Relaxed structures from a DFT study of Ca on Ta's site in Ta3N5 (Cmcm)

They can include metastable forms and reference structures, such as a clean host or a free molecule. Learned potentials proposed many of the starting structures, and made any amorphous part.

A periodic cell (CaN50Ta29, net moment 1 μB), relaxed in HSE06 with forces of up to 0.12 eV/Å left:
80
Lattice="0 -10.2616 0 0 0 10.2984 -9.6807 -5.1308 0" pbc="T T T"
Ta -3.881 -11.613 0.595
N 0 -7.099 0.605
Ta -5.79 -6.487 0.597
N -5.786 -12.252 0.719
Ta -7.741 -11.659 0.66
N -3.89 -7.128 0.712
Ta -1.929 -6.527 0.664
N -9.677 -15.133 0.782
N -7.703 -7.14 0.792
Ta -9.675 -6.731 0.772
N -1.974 -2.002 0.794
N -7.715 -9.793 1.223
N -3.852 -9.774 1.216
N -1.961 -4.661 1.22
N -5.835 -4.646 1.209
N -7.634 -12.536 2.572
Ca -0.004 -8.535 2.573
Ta -7.607 -8.295 2.572
Ta -3.851 -8.23 2.575
N -9.677 -7.608 2.574
N -5.77 -7.567 2.573
N -2.055 -7.395 2.572
Ta -2.077 -3.16 2.569
Ta -5.839 -3.099 2.569
N -3.909 -2.446 2.568
N -7.711 -9.793 3.925
N -3.849 -9.777 3.934
N -1.955 -4.658 3.925
N -5.832 -4.644 3.933
N -1.973 -2.004 4.349
N -9.676 -15.132 4.364
N -5.787 -12.255 4.422
N -7.702 -7.14 4.351
N -3.892 -7.125 4.431
Ta -9.675 -6.73 4.377
Ta -7.743 -11.66 4.487
N -0.002 -7.099 4.538
Ta -1.931 -6.523 4.483
Ta -3.882 -11.618 4.551
Ta -5.792 -6.481 4.553
Ta -7.701 -8.907 5.755
Ta -3.872 -8.873 5.763
Ta -0.005 -8.711 5.787
Ta -1.981 -3.776 5.755
Ta -5.814 -3.749 5.766
N -7.711 -13.388 5.941
N -5.811 -8.292 5.927
N -1.966 -8.26 5.947
N -9.677 -8.195 5.86
N -3.867 -3.164 5.921
N -7.705 -10.719 6.364
N -3.856 -10.744 6.364
N -5.824 -5.615 6.371
N -1.984 -5.586 6.366
N -9.676 -5.364 7.058
N -5.776 -12.942 7.721
N -9.679 -12.791 7.722
Ta -3.859 -12.279 7.721
Ta -7.701 -12.218 7.723
N -7.744 -7.896 7.723
N -3.901 -7.811 7.725
Ta -9.672 -7.289 7.722
Ta -5.802 -7.151 7.725
Ta -1.963 -7.083 7.724
N -1.933 -2.75 7.721
N -9.672 -5.366 8.385
N -7.697 -10.719 9.077
N -3.853 -10.747 9.073
N -5.819 -5.614 9.076
N -1.981 -5.585 9.078
N -7.713 -13.39 9.503
N -5.812 -8.294 9.521
N -1.968 -8.263 9.497
N -3.867 -3.163 9.523
N -9.677 -8.192 9.585
Ta -7.701 -8.906 9.685
Ta -3.874 -8.878 9.68
Ta -0.007 -8.713 9.657
Ta -1.983 -3.774 9.687
Ta -5.815 -3.746 9.673

A periodic cell (CaN50Ta29, charge -1), relaxed in HSE06 with forces of up to 0.82 eV/Å left:
80
Lattice="0 -10.2616 0 0 0 10.2984 -9.6807 -5.1308 0" pbc="T T T"
Ta -7.719 -11.659 0.645
Ta -3.845 -11.623 0.626
N -0.005 -7.178 0.552
Ta -9.676 -6.526 0.573
Ta -5.829 -6.493 0.621
Ta -1.957 -6.527 0.647
N -5.776 -12.246 0.703
N -3.907 -7.124 0.698
N -7.73 -7.156 0.761
N -1.947 -2.022 0.759
N -7.746 -9.806 1.207
N -3.863 -9.763 1.222
N -1.939 -4.672 1.205
N -5.823 -4.632 1.219
N -0.003 -0.109 1.91
Ta -5.791 -13.324 2.572
N -7.597 -12.468 2.571
Ta -7.777 -8.28 2.574
Ta -3.901 -8.196 2.573
Ca -0.005 -8.222 2.572
N -5.794 -7.508 2.574
N -2.095 -7.326 2.571
Ta -1.914 -3.145 2.573
N -0.002 -2.73 2.574
N -3.887 -2.378 2.571
N -0.002 -0.108 3.246
N -7.732 -9.805 3.938
N -3.858 -9.764 3.924
N -1.948 -4.671 3.938
N -5.822 -4.632 3.927
N -5.778 -12.248 4.439
N -7.73 -7.156 4.383
N -3.907 -7.125 4.445
N -1.949 -2.024 4.384
Ta -7.722 -11.656 4.505
Ta -3.847 -11.623 4.524
Ta -5.831 -6.491 4.526
Ta -1.959 -6.522 4.5
N -0.005 -7.177 4.59
Ta -9.678 -6.524 4.586
Ta -3.907 -8.878 5.749
Ta -7.749 -8.89 5.752
Ta -1.938 -3.756 5.752
Ta -5.776 -3.748 5.75
N -9.678 -8.281 5.944
N -5.83 -8.285 5.943
N -3.847 -3.153 5.936
N -7.702 -13.432 5.964
Ta -0.002 -8.68 5.983
N -1.972 -8.301 5.969
N -9.679 -5.517 6.285
N -7.679 -10.727 6.37
N -3.861 -10.731 6.359
N -5.811 -5.6 6.361
N -2.007 -5.595 6.37
N -5.742 -12.898 7.723
N -9.679 -12.831 7.719
Ta -7.571 -12.184 7.725
Ta -3.803 -12.232 7.725
N -7.777 -7.765 7.722
N -3.928 -7.778 7.724
Ta -9.664 -7.062 7.725
Ta -5.848 -7.107 7.723
Ta -2.09 -7.052 7.724
N -1.895 -2.636 7.721
N -7.659 -10.725 9.07
N -3.851 -10.731 9.083
N -5.81 -5.6 9.082
N -2.019 -5.593 9.07
N -9.678 -5.516 9.168
N -7.704 -13.432 9.482
Ta -0.005 -8.679 9.453
N -9.679 -8.283 9.499
N -5.831 -8.286 9.505
N -1.973 -8.3 9.478
N -3.848 -3.152 9.511
Ta -7.75 -8.889 9.696
Ta -3.911 -8.878 9.693
Ta -1.939 -3.757 9.694
Ta -5.777 -3.748 9.691

A periodic cell (CaN50Ta29, charge -3), relaxed in HSE06 with forces of up to 0.28 eV/Å left:
80
Lattice="0 -10.2616 0 0 0 10.2984 -9.6807 -5.1308 0" pbc="T T T"
Ta -7.766 -11.651 0.645
Ta -3.86 -11.624 0.607
N -0.001 -7.012 0.593
Ta -9.677 -6.523 0.563
Ta -5.813 -6.494 0.61
Ta -1.909 -6.522 0.647
N -5.771 -12.254 0.712
N -3.91 -7.125 0.703
N -7.74 -7.122 0.751
N -1.938 -1.985 0.754
N -9.677 -14.996 1.071
N -7.735 -9.776 1.217
N -3.864 -9.771 1.22
N -5.82 -4.64 1.22
N -1.955 -4.644 1.216
Ta -5.799 -13.324 2.572
N -7.585 -12.482 2.573
Ca -0.006 -8.263 2.573
Ta -7.768 -8.249 2.571
Ta -3.894 -8.197 2.572
N -5.818 -7.52 2.571
N -2.108 -7.345 2.572
Ta -1.932 -3.118 2.57
N -0.001 -2.491 2.571
N -3.862 -2.398 2.571
N -7.727 -9.775 3.929
N -3.862 -9.771 3.925
N -5.819 -4.64 3.926
N -1.954 -4.643 3.93
N -9.67 -14.997 4.077
N -5.77 -12.253 4.431
N -7.741 -7.121 4.389
N -3.911 -7.125 4.439
N -1.939 -1.986 4.388
Ta -7.768 -11.651 4.503
Ta -3.861 -11.624 4.542
Ta -5.815 -6.493 4.538
Ta -1.912 -6.517 4.503
N -0.002 -7.011 4.551
Ta -9.679 -6.525 4.585
Ta -7.735 -8.919 5.763
Ta -3.875 -8.876 5.76
Ta 0 -8.928 5.755
Ta -1.945 -3.788 5.766
Ta -5.805 -3.748 5.758
N -7.73 -13.429 5.923
N -9.677 -8.345 5.922
N -5.812 -8.29 5.928
N -1.942 -8.301 5.926
N -3.862 -3.156 5.925
N -7.683 -10.739 6.381
N -3.868 -10.74 6.368
N -5.809 -5.609 6.368
N -1.997 -5.609 6.381
N -0.003 -0.523 6.432
N -5.794 -12.963 7.722
N -9.674 -12.898 7.723
Ta -7.735 -12.269 7.724
Ta -3.854 -12.281 7.724
N -7.732 -7.836 7.723
N -3.879 -7.832 7.723
Ta -9.668 -7.187 7.722
Ta -5.802 -7.151 7.723
Ta -1.913 -7.141 7.724
N -1.942 -2.708 7.722
N -9.677 -5.656 9.01
N -7.675 -10.74 9.063
N -3.865 -10.741 9.073
N -5.807 -5.61 9.073
N -1.994 -5.609 9.061
N -7.732 -13.431 9.522
N -9.679 -8.346 9.522
N -5.813 -8.29 9.518
N -1.942 -8.301 9.52
N -3.863 -3.157 9.521
Ta -7.738 -8.917 9.677
Ta -3.878 -8.876 9.681
Ta -0.002 -8.93 9.688
Ta -1.948 -3.789 9.676
Ta -5.809 -3.748 9.684

A periodic cell (CaN50Ta29, charge +1), relaxed in DD-RSH-CAM with forces of up to 0.15 eV/Å left:
80
Lattice="0 -10.2616 0 0 0 10.2984 -9.6807 -5.1308 0" pbc="T T T"
Ta -3.879 -11.617 0.597
N -0.002 -7.082 0.631
Ta -5.792 -6.485 0.596
N -9.679 -15.141 0.722
N -5.784 -12.255 0.72
Ta -7.714 -11.653 0.676
N -3.893 -7.129 0.711
Ta -1.958 -6.519 0.68
N -7.702 -7.143 0.79
Ta -9.674 -6.74 0.778
N -1.974 -2.006 0.793
N -7.69 -9.795 1.228
N -3.858 -9.778 1.21
N -1.984 -4.661 1.227
N -5.833 -4.646 1.207
N -7.634 -12.55 2.572
Ca -0.004 -8.569 2.575
Ta -7.599 -8.287 2.571
Ta -3.859 -8.243 2.572
N -9.678 -7.607 2.573
N -5.769 -7.563 2.571
N -2.058 -7.409 2.572
Ta -2.088 -3.15 2.569
Ta -5.834 -3.112 2.572
N -3.913 -2.445 2.571
N -7.688 -9.795 3.917
N -3.854 -9.778 3.934
N -1.975 -4.659 3.919
N -5.828 -4.647 3.939
N -9.677 -15.142 4.429
N -5.784 -12.255 4.422
N -7.702 -7.145 4.352
N -3.895 -7.13 4.43
Ta -9.676 -6.741 4.37
N -1.975 -2.007 4.35
Ta -7.716 -11.653 4.473
N -0.004 -7.083 4.513
Ta -1.959 -6.515 4.467
Ta -3.88 -11.617 4.551
Ta -5.796 -6.485 4.551
Ta -7.687 -8.915 5.745
Ta -1.993 -3.783 5.744
Ta -3.876 -8.877 5.763
Ta -0.006 -8.612 5.753
Ta -5.811 -3.747 5.771
N -7.707 -13.393 5.948
N -5.81 -8.289 5.931
N -9.676 -8.212 5.851
N -3.867 -3.161 5.926
N -1.971 -8.266 5.954
N -7.699 -10.721 6.357
N -3.85 -10.745 6.366
N -5.829 -5.613 6.369
N -1.993 -5.587 6.359
N -9.678 -5.367 7.117
N -5.774 -12.931 7.723
N -9.678 -12.789 7.722
Ta -3.866 -12.277 7.723
Ta -7.69 -12.21 7.724
N -7.747 -7.893 7.723
N -3.9 -7.802 7.723
Ta -9.67 -7.372 7.722
Ta -5.791 -7.15 7.722
Ta -1.973 -7.075 7.724
N -1.927 -2.741 7.721
N -9.66 -5.369 8.332
N -7.691 -10.721 9.084
N -3.848 -10.745 9.076
N -5.823 -5.614 9.073
N -1.987 -5.587 9.084
N -7.708 -13.395 9.496
N -5.811 -8.289 9.515
N -1.971 -8.269 9.489
N -3.868 -3.163 9.519
N -9.677 -8.21 9.593
Ta -7.689 -8.914 9.695
Ta -3.878 -8.876 9.676
Ta -0.007 -8.613 9.695
Ta -1.996 -3.782 9.698
Ta -5.811 -3.749 9.669

A periodic cell (CaN50Ta29, net moment 1 μB), relaxed in DD-RSH-CAM with forces of up to 0.13 eV/Å left:
80
Lattice="0 -10.2616 0 0 0 10.2984 -9.6807 -5.1308 0" pbc="T T T"
Ta -3.881 -11.612 0.595
N 0 -7.101 0.608
Ta -5.79 -6.487 0.598
N -5.786 -12.253 0.719
Ta -7.74 -11.659 0.662
N -3.89 -7.129 0.712
Ta -1.929 -6.527 0.666
N -9.677 -15.136 0.776
N -7.701 -7.142 0.794
Ta -9.674 -6.734 0.775
N -1.976 -2.004 0.796
N -7.714 -9.795 1.223
N -3.853 -9.775 1.216
N -1.962 -4.663 1.22
N -5.836 -4.647 1.208
N -7.634 -12.538 2.572
Ca -0.004 -8.541 2.573
Ta -7.604 -8.297 2.572
Ta -3.852 -8.234 2.575
N -9.677 -7.609 2.573
N -5.768 -7.569 2.573
N -2.056 -7.397 2.572
Ta -2.082 -3.162 2.569
Ta -5.839 -3.103 2.569
N -3.91 -2.45 2.568
N -7.709 -9.795 3.925
N -3.849 -9.778 3.934
N -1.956 -4.66 3.925
N -5.832 -4.645 3.933
N -7.7 -7.143 4.349
N -1.976 -2.006 4.346
N -9.676 -15.135 4.371
N -5.787 -12.256 4.421
N -3.893 -7.127 4.431
Ta -9.675 -6.733 4.374
Ta -7.742 -11.66 4.486
N -0.003 -7.102 4.536
Ta -1.931 -6.523 4.481
Ta -3.882 -11.619 4.551
Ta -5.792 -6.481 4.553
Ta -7.7 -8.906 5.757
Ta -3.871 -8.872 5.764
Ta -0.006 -8.708 5.788
Ta -1.982 -3.775 5.756
Ta -5.815 -3.749 5.768
N -7.71 -13.387 5.942
N -5.811 -8.29 5.929
N -1.967 -8.259 5.949
N -9.677 -8.189 5.858
N -3.867 -3.163 5.922
N -7.706 -10.718 6.364
N -3.856 -10.743 6.363
N -5.825 -5.614 6.371
N -1.985 -5.585 6.365
N -9.676 -5.361 7.061
N -5.776 -12.938 7.721
N -9.679 -12.79 7.722
Ta -3.858 -12.276 7.721
Ta -7.7 -12.214 7.723
N -7.745 -7.897 7.724
N -3.901 -7.807 7.725
Ta -9.671 -7.284 7.722
Ta -5.802 -7.149 7.725
Ta -1.963 -7.079 7.725
N -1.932 -2.75 7.721
N -9.671 -5.363 8.383
N -7.697 -10.718 9.078
N -3.852 -10.746 9.073
N -5.819 -5.613 9.076
N -1.981 -5.583 9.078
N -7.713 -13.389 9.502
N -5.812 -8.293 9.519
N -1.968 -8.262 9.496
N -3.867 -3.162 9.522
N -9.677 -8.187 9.587
Ta -7.701 -8.905 9.684
Ta -3.874 -8.877 9.679
Ta -0.008 -8.711 9.657
Ta -1.984 -3.773 9.685
Ta -5.816 -3.745 9.671

A periodic cell (CaN50Ta29, charge -1), relaxed in DD-RSH-CAM with forces of up to 0.31 eV/Å left:
80
Lattice="0 -10.2616 0 0 0 10.2984 -9.6807 -5.1308 0" pbc="T T T"
Ta -7.718 -11.664 0.646
Ta -3.843 -11.625 0.629
N -0.004 -7.187 0.556
Ta -9.674 -6.529 0.56
Ta -5.828 -6.492 0.623
Ta -1.956 -6.53 0.648
N -5.775 -12.248 0.704
N -3.906 -7.125 0.699
N -7.728 -7.161 0.762
N -1.945 -2.027 0.76
N -7.745 -9.81 1.208
N -3.861 -9.764 1.222
N -1.94 -4.674 1.206
N -5.823 -4.632 1.22
N 0 -0.133 1.921
Ta -5.788 -13.325 2.574
N -7.596 -12.474 2.571
Ta -7.782 -8.284 2.574
Ta -3.901 -8.197 2.572
Ca -0.003 -8.233 2.574
N -5.794 -7.506 2.572
N -2.093 -7.329 2.571
Ta -1.904 -3.149 2.574
N 0 -2.744 2.57
N -3.884 -2.376 2.572
N 0 -0.138 3.22
N -7.733 -9.809 3.938
N -3.855 -9.763 3.924
N -1.944 -4.674 3.94
N -5.823 -4.632 3.929
N -5.775 -12.248 4.438
N -7.73 -7.159 4.381
N -3.907 -7.126 4.444
N -1.947 -2.026 4.383
Ta -7.72 -11.661 4.505
Ta -3.844 -11.622 4.523
Ta -5.831 -6.492 4.524
Ta -1.957 -6.527 4.501
N -0.004 -7.186 4.589
Ta -9.676 -6.518 4.594
Ta -7.751 -8.889 5.749
Ta -3.909 -8.877 5.746
Ta -5.776 -3.748 5.749
Ta -1.939 -3.753 5.75
N -9.679 -8.272 5.949
N -5.833 -8.283 5.945
N -3.848 -3.149 5.938
N -7.699 -13.429 5.967
Ta -0.004 -8.671 5.995
N -1.978 -8.299 5.971
N 0.001 -0.376 6.285
N -7.675 -10.724 6.368
N -3.859 -10.729 6.358
N -5.814 -5.598 6.359
N -2.015 -5.591 6.367
N -5.74 -12.888 7.724
Ta -7.561 -12.178 7.726
Ta -3.801 -12.224 7.726
N -7.779 -7.76 7.723
N -3.934 -7.767 7.724
N 0 -7.693 7.722
Ta -9.666 -7.058 7.724
Ta -5.855 -7.1 7.722
Ta -2.104 -7.045 7.723
N -1.898 -2.628 7.722
N -7.654 -10.723 9.073
N -3.85 -10.728 9.086
N -5.813 -5.599 9.083
N -2.026 -5.591 9.071
N -9.679 -5.508 9.168
Ta -0.006 -8.671 9.447
N -7.7 -13.43 9.479
N -5.834 -8.284 9.502
N -1.977 -8.298 9.477
N -3.848 -3.151 9.509
N 0.001 -3.149 9.492
Ta -7.752 -8.89 9.697
Ta -3.914 -8.876 9.695
Ta -5.777 -3.75 9.695
Ta -1.941 -3.758 9.696

A periodic cell (CaN50Ta29, charge -3), relaxed in DD-RSH-CAM with forces of up to 0.29 eV/Å left:
80
Lattice="0 -10.2616 0 0 0 10.2984 -9.6807 -5.1308 0" pbc="T T T"
Ta -7.766 -11.652 0.647
Ta -3.859 -11.625 0.608
N -0.001 -7.013 0.595
Ta -9.677 -6.522 0.564
Ta -5.813 -6.494 0.611
Ta -1.909 -6.523 0.649
N -5.77 -12.255 0.713
N -3.911 -7.126 0.703
N -7.74 -7.123 0.753
N -1.938 -1.986 0.756
N -9.677 -14.995 1.07
N -7.736 -9.777 1.217
N -3.864 -9.772 1.22
N -5.82 -4.641 1.219
N -1.954 -4.645 1.215
Ta -5.798 -13.327 2.572
N -7.584 -12.485 2.573
Ta -7.768 -8.251 2.571
Ca -0.006 -8.265 2.573
Ta -3.896 -8.2 2.572
N -5.819 -7.521 2.571
N -2.109 -7.348 2.571
Ta -1.932 -3.12 2.57
N -0.001 -2.492 2.571
N -3.861 -2.399 2.57
N -7.728 -9.777 3.929
N -3.861 -9.772 3.926
N -5.818 -4.641 3.927
N -1.953 -4.645 3.93
N -9.67 -14.996 4.078
N -5.77 -12.255 4.43
N -7.741 -7.122 4.388
N -3.912 -7.127 4.438
N -1.939 -1.988 4.386
Ta -7.768 -11.652 4.501
Ta -3.861 -11.624 4.541
N -0.002 -7.012 4.548
Ta -5.816 -6.493 4.537
Ta -1.912 -6.518 4.501
Ta -9.679 -6.525 4.585
Ta -7.735 -8.919 5.764
Ta -3.875 -8.876 5.761
Ta -0.001 -8.928 5.756
Ta -1.946 -3.788 5.767
Ta -5.805 -3.748 5.759
N -7.73 -13.428 5.924
N -9.677 -8.343 5.924
N -5.813 -8.289 5.93
N -1.942 -8.3 5.928
N -3.861 -3.155 5.926
N -7.685 -10.739 6.38
N -3.868 -10.739 6.368
N -5.809 -5.608 6.367
N -1.996 -5.608 6.379
N -0.003 -0.521 6.432
N -5.793 -12.961 7.722
N -9.674 -12.894 7.723
Ta -7.735 -12.267 7.724
Ta -3.853 -12.278 7.724
N -7.733 -7.835 7.723
N -3.879 -7.83 7.723
Ta -9.667 -7.184 7.722
Ta -5.802 -7.148 7.724
Ta -1.913 -7.138 7.725
N -1.942 -2.706 7.722
N -9.677 -5.654 9.01
N -7.675 -10.74 9.065
N -3.865 -10.74 9.074
N -5.807 -5.609 9.074
N -1.993 -5.608 9.062
N -7.732 -13.43 9.521
N -9.679 -8.345 9.521
N -5.814 -8.29 9.516
N -1.942 -8.3 9.518
N -3.862 -3.156 9.52
Ta -7.739 -8.916 9.676
Ta -3.879 -8.876 9.68
Ta -0.002 -8.929 9.687
Ta -1.948 -3.789 9.675
Ta -5.809 -3.748 9.683

A periodic cell (CaN50Ta29, charge +1, net moment 2 μB), relaxed in HSE06 with forces of up to 0.29 eV/Å left:
80
Lattice="0 -10.2616 0 0 0 10.2984 -9.6807 -5.1308 0" pbc="T T T"
Ta -3.875 -11.614 0.599
N -0.001 -7.1 0.609
Ta -5.796 -6.477 0.596
N -5.782 -12.251 0.723
Ta -7.714 -11.658 0.665
N -3.896 -7.12 0.713
Ta -1.959 -6.523 0.673
N -9.675 -15.135 0.774
N -7.71 -7.141 0.779
Ta -9.675 -6.722 0.773
N -1.965 -2.005 0.784
N -7.707 -9.792 1.223
N -3.853 -9.775 1.212
N -1.971 -4.658 1.223
N -5.839 -4.641 1.214
N -7.632 -12.535 2.574
Ca -0.005 -8.539 2.567
Ta -7.616 -8.288 2.567
Ta -3.858 -8.232 2.572
N -9.677 -7.594 2.574
N -5.779 -7.563 2.569
N -2.058 -7.397 2.571
Ta -2.072 -3.153 2.57
Ta -5.834 -3.102 2.573
N -3.902 -2.442 2.574
N -7.706 -9.789 3.92
N -3.849 -9.772 3.927
N -1.957 -4.656 3.923
N -5.83 -4.644 3.934
N -9.675 -15.134 4.368
N -5.781 -12.247 4.422
N -7.712 -7.145 4.364
N -3.897 -7.122 4.429
Ta -9.678 -6.717 4.375
N -1.968 -2.005 4.362
Ta -7.716 -11.655 4.481
N -0.003 -7.099 4.535
Ta -5.797 -6.48 4.548
Ta -1.956 -6.518 4.475
Ta -3.877 -11.608 4.551
Ta -7.679 -8.915 5.748
Ta -0.006 -8.658 5.746
Ta -3.869 -8.883 5.762
Ta -1.999 -3.781 5.753
Ta -5.813 -3.748 5.77
N -7.708 -13.389 5.938
N -5.806 -8.295 5.923
N -1.969 -8.267 5.944
N -9.676 -8.208 5.896
N -3.869 -3.163 5.92
N -7.697 -10.723 6.363
N -3.857 -10.748 6.369
N -5.822 -5.614 6.366
N -1.996 -5.592 6.36
N -9.672 -5.343 7.092
N -5.776 -12.94 7.722
N -9.678 -12.807 7.723
Ta -3.865 -12.276 7.725
Ta -7.7 -12.224 7.721
N -7.736 -7.886 7.723
N -3.896 -7.809 7.72
Ta -9.667 -7.369 7.723
Ta -5.79 -7.147 7.721
Ta -1.964 -7.088 7.723
N -1.937 -2.743 7.722
N -9.674 -5.341 8.349
N -7.691 -10.721 9.081
N -3.848 -10.746 9.079
N -5.819 -5.616 9.072
N -1.982 -5.589 9.079
N -7.707 -13.39 9.504
N -5.805 -8.291 9.52
N -1.969 -8.263 9.499
N -9.678 -8.209 9.548
N -3.872 -3.165 9.525
Ta -7.678 -8.913 9.689
Ta -3.87 -8.877 9.676
Ta -0.006 -8.653 9.693
Ta -5.816 -3.752 9.672
Ta -2.004 -3.784 9.692

A periodic cell (CaN50Ta29, charge +1, net moment 2 μB), relaxed in DD-RSH-CAM with forces of up to 0.52 eV/Å left:
80
Lattice="0 -10.2616 0 0 0 10.2984 -9.6807 -5.1308 0" pbc="T T T"
Ta -3.875 -11.61 0.598
N -0.001 -7.098 0.61
Ta -5.796 -6.482 0.599
N -5.78 -12.251 0.723
Ta -7.711 -11.656 0.668
N -3.896 -7.126 0.715
Ta -1.959 -6.525 0.676
N -9.676 -15.134 0.772
N -7.711 -7.143 0.78
Ta -9.676 -6.722 0.769
N -1.967 -2.005 0.784
N -7.705 -9.792 1.224
N -3.853 -9.774 1.215
N -1.971 -4.659 1.222
N -5.839 -4.644 1.21
N -7.631 -12.536 2.576
Ca -0.005 -8.539 2.567
Ta -7.614 -8.292 2.569
Ta -3.861 -8.236 2.577
N -9.677 -7.593 2.571
N -5.778 -7.565 2.571
N -2.06 -7.398 2.574
Ta -2.075 -3.156 2.568
Ta -5.833 -3.106 2.571
N -3.903 -2.446 2.569
N -7.707 -9.792 3.92
N -3.85 -9.775 3.931
N -1.954 -4.658 3.921
N -5.83 -4.642 3.932
N -9.676 -15.133 4.368
N -5.78 -12.25 4.419
N -7.71 -7.144 4.36
N -3.9 -7.123 4.429
Ta -9.676 -6.723 4.375
N -1.968 -2.009 4.358
Ta -7.716 -11.657 4.48
Ta -3.875 -11.613 4.548
N -0.004 -7.097 4.531
Ta -5.801 -6.477 4.549
Ta -1.957 -6.518 4.476
Ta -7.678 -8.916 5.747
Ta -3.869 -8.879 5.765
Ta -0.008 -8.657 5.751
Ta -5.814 -3.75 5.769
Ta -2 -3.783 5.752
N -7.707 -13.387 5.938
N -5.805 -8.292 5.926
N -1.97 -8.266 5.947
N -9.676 -8.206 5.896
N -3.87 -3.166 5.919
N -7.695 -10.721 6.364
N -3.858 -10.747 6.365
N -5.823 -5.614 6.37
N -2 -5.59 6.362
N -9.668 -5.339 7.094
N -5.778 -12.936 7.721
N -9.678 -12.805 7.725
Ta -3.867 -12.275 7.72
Ta -7.702 -12.22 7.719
N -7.736 -7.888 7.724
N -3.894 -7.804 7.724
Ta -9.665 -7.364 7.72
Ta -5.789 -7.145 7.722
Ta -1.961 -7.084 7.723
N -1.935 -2.742 7.719
N -9.671 -5.338 8.351
N -7.692 -10.721 9.081
N -3.848 -10.748 9.075
N -5.819 -5.614 9.076
N -1.979 -5.588 9.08
N -7.709 -13.388 9.505
N -5.803 -8.291 9.519
N -1.968 -8.262 9.501
N -9.677 -8.208 9.546
N -3.872 -3.163 9.521
Ta -7.675 -8.913 9.688
Ta -3.87 -8.881 9.677
Ta -0.006 -8.654 9.69
Ta -2.006 -3.782 9.691
Ta -5.817 -3.749 9.67
